{"formula": "Cd3F2Br3Cl", "sg": "Fmm2", "xc": "SevenNet-0 (machine-learned potential)", "atomic volume [Å^3/atom]": 30.6}
{"formula": "monoclinic AlB3N2P2", "sg": "P2_1/m", "xc": "GFN1-xTB (tight binding)", "atomic volume [Å^3/atom]": 13.0}
{"formula": "Cd2HfSiO6", "sg": "Cm", "xc": "PBEsol", "atomic volume [Å^3/atom]": 11.0}
{"formula": "monoclinic O3SnZn", "sg": "C2/m", "xc": "PBE", "atomic volume [Å^3/atom]": 13.0}
{"formula": "modified-fluorite O2Ru", "experiment": "O2Ru (P42/mnm): volume 10.45 Å³/atom (diffraction)", "xc": "PBEsol", "atomic volume [Å^3/atom]": 9.3}
{"formula": "tetragonal HfN2Zr", "sg": "P4/mmm", "xc": "SevenNet-l3i5 (machine-learned potential)", "atomic volume [Å^3/atom]": 12.0}
{"formula": "AlNi", "sg": "R-3m", "experiment": "AlNi (Pm-3m): volume 11.96 Å³/atom (diffraction)", "xc": "PBE", "atomic volume [Å^3/atom]": 12.6}
{"formula": "Heusler FeRu2Si", "xc": "PBE", "atomic volume [Å^3/atom]": 12.9}
{"formula": "monoclinic Ge2Sb2Te5", "sg": "Cm", "xc": "r²SCAN", "remark": "doubtful: the k-mesh, or the interpolation on it, may be too coarse", "atomic volume [Å^3/atom]": 32.1}
{"formula": "rhombohedral Al5As3P2", "sg": "R3m", "xc": "PBE", "atomic volume [Å^3/atom]": 22.4}
{"formula": "N-phase NaNbO3", "experiment": "volume 11.93 Å³/atom (84 K, diffraction)", "xc": "PET-OMat-S (machine-learned potential)", "atomic volume [Å^3/atom]": 12.6}
{"formula": "W2S5O", "sg": "I4/mmm", "xc": "PBEsol", "atomic volume [Å^3/atom]": 22.7}
{"formula": "triclinic Al5As3InP3", "sg": "P1", "xc": "MACE-MPA-0+D3(BJ) (machine-learned potential)", "atomic volume [Å^3/atom]": 22.2}
{"formula": "cubic Cr2MgSe4", "sg": "Fd-3m", "xc": "MACE-MPA-0 (machine-learned potential)", "atomic volume [Å^3/atom]": 22.4}
{"formula": "rock-salt CdO", "experiment": "volume 12.94 Å³/atom (diffraction)", "xc": "LDA", "atomic volume [Å^3/atom]": 12.7}
{"formula": "orthorhombic B4ScY", "sg": "Pmmm", "xc": "PBEsol", "atomic volume [Å^3/atom]": 10.8}
{"formula": "In2TeSe", "sg": "P3m1", "xc": "r²SCAN+D3(BJ)", "atomic volume [Å^3/atom]": 32.7}
{"formula": "W3ZrGeSi4", "sg": "Cm", "xc": "r²SCAN", "atomic volume [Å^3/atom]": 15.0}
{"formula": "monoclinic Ba3O12SrZr4", "sg": "Pm", "xc": "SevenNet-l3i5 (machine-learned potential)", "atomic volume [Å^3/atom]": 15.1}
{"formula": "ReWMoO9", "sg": "P3m1", "xc": "optB88-vdW", "atomic volume [Å^3/atom]": 13.9}
{"formula": "hexagonal AlInO3", "sg": "P6_3/mmc", "xc": "PBEsol", "atomic volume [Å^3/atom]": 10.9}
{"formula": "tetragonal O4SnTi", "sg": "I4_1/a", "xc": "WC", "atomic volume [Å^3/atom]": 10.8}
{"formula": "Fe9In2GeC3", "sg": "P-3m1", "xc": "MACE-MPA-0 (machine-learned potential)", "atomic volume [Å^3/atom]": 11.4}
{"formula": "trigonal Al2GaP3", "sg": "P3m1", "xc": "r²SCAN", "atomic volume [Å^3/atom]": 20.6}